First-principles data

Within GGA-PBEsol, a two-dimensional crystal of WS₂ (+3.2% uniaxial strain in its plane, at right angles to a shortest lattice vector) is found to have an energy relative to the unstrained cell of 12.63 meV/atom and a uniaxial stress, positive in tension of 4.306 N/m. Ge2SSe (P21/m) was studied in GGA-PBE, where its mean electron mass equals 0.25 electron masses. In experiments on SrFeO2 (P4/mmm), the ordered moment is 3.6 μB (for Fe, at 10 K, by neutron diffraction, on a powder). Within SCAN, infinite-layer SrFeO₂ (spins ferromagnetic) is found to have a density of states within about 0.4 eV of the Fermi level of 0.245 states/eV per atom, a spin polarisation near the Fermi level of -55.66 % and a largest spin moment on one atom of 3.329 μB. L12 Ni₃Si (+1% biaxial strain in the (001) plane) was studied in WC (remark: doubtful), where its density of states within about 0.2 eV of the Fermi level equals 0.457 states/eV per atom. Within GGA-PBEsol, Hf₂V₃N₅ (R-3m) (+1.6% biaxial strain in the (0001) plane) is found to have a lattice constant a of 3.074 Å, a lattice constant c of 35.85 Å, a density of 9.848 g/cm³, a mean distance to the nearest neighbour of 2.127 Å, a shortest distance from N to its first shell of neighbours of 2.086 Å and a longest distance from N to its first shell of neighbours of 2.225 Å. Li₁₆Sb₂N₈O (R-3) was studied in SevenNet-l3i5 (machine-learned potential), where its bulk modulus equals 83 GPa. Within GGA-PBE, SnGeSeTe (R3m) is found to have a bulk modulus of 32 GPa. A sheet of GeBi2Te4 (+2% biaxial strain in its plane) was studied in GGA-PBE, where its energy relative to the unstrained cell equals 5.114 meV/atom and its mean in-plane stress, positive in tension equals 1.797 N/m. Within GGA-PBEsol, CoNiGeSi (Pmm2) (+2.4% biaxial strain in the (010) plane) is found to have a volume of 12 Å³ per atom. TiSnSe4 (Imma) was studied in RPBE (remark: doubtful: it includes the strain energy of another functional's geometry), where its energy of formation equals -0.6 eV per atom. In the lab, TiN (Fm-3m) shows a C44 of 170 GPa (cubic), a Poisson's ratio of 0.25, a longitudinal speed of sound of 9.4 km/s (Brillouin scattering), a transverse speed of sound of 5.72 km/s (Brillouin scattering) and a Debye temperature of 636 K (B1, calorimetric, computed per mole of metal atoms only, low-temperature specific heat). rock-salt TiN was studied in LDA, where its elastic constant C44 equals 177.3 GPa, its Poisson's ratio (Hill average) equals 0.228, its longitudinal speed of sound in a polycrystal equals 10.33 km/s, its transverse speed of sound in a polycrystal equals 6.129 km/s and its elastic Debye temperature equals 967.7 K. In experiments on Si3N4 (P63), the formation enthalpy is -828 kJ/mol (powder, 298.15 K, fluorine combustion calorimetry). Within GGA-PBE, willemite-II Si₃N₄ (I-43d) is found to have an energy of formation of -1.1 eV per atom. RbWP₂F (P4/mmm) was studied in GGA-PBE, where its volume equals 20 Å³ per atom. Na2MgZnAs2 (P-4m2) (+2% biaxial strain in the (001) plane) was studied in HSE06@PBE, where its calculated band gap equals 1.3 eV. Within r²SCAN, hcp Cu (remark: without LO-TO splitting) is found to have a top optical phonon of 253 cm⁻¹. Li₂TaNbO₆ (R3) (+0.75% biaxial strain in the (0001) plane) was studied in GGA-PBE, where its lattice constant a equals 5.228 Å, its lattice constant c equals 13.90 Å, its density equals 5.810 g/cm³, its mean distance to the nearest neighbour equals 1.947 Å, its shortest distance from O to its first shell of neighbours equals 1.903 Å and its longest distance from O to its first shell of neighbours equals 2.317 Å. Measurements on unstrained CaTiO3 (Pnma) find a band gap of 3.5 eV (approximate value). CaTiO₃ (Pm-3m) (on the lattice of PbTiO3) was studied in PBEsol+U, where its calculated band gap equals 2.1 eV. A sheet of InI (+1% uniaxial strain in its plane, at right angles to a shortest lattice vector) was studied in GGA-PBE, where its energy relative to the unstrained cell equals 0.077 meV/atom and its uniaxial stress, positive in tension equals 0.077 N/m. A two-dimensional crystal of NbSn₃S₈ (+1% biaxial strain in its plane) was studied in GGA-PBEsol, where its density of states within about 0.2 eV of the Fermi level equals 0.361 states/eV per atom. Within GGA-PBEsol, La4PdZnO8 (C2/m) (remark: doubtful: it includes the strain energy of another functional's geometry) is found to have an energy of formation of -2.7 eV per atom. Experimentally, GaP (P63mc) has a band gap of 2.19 eV (nanostructure, film, 10 K, photoluminescence excitation). 2H-GaP (-1.5% biaxial strain in the (0001) plane) was studied in GW (G0W0@PBEsol), where its calculated band gap equals 2.0 eV. In2GeSiO7 (Cm) was studied in PBE+D3, where its calculated smallest direct gap equals 2.516 eV. Within revPBE+D3(BJ), GaAlSb2 (P-4m2) (at 4 GPa) is found to have a volume of 27 Å³ per atom. Within GGA-PBEsol, Hg4SSe3 (P3m1) (-2.4% biaxial strain in the (0001) plane) is found to have a calculated band gap of 0.0 eV.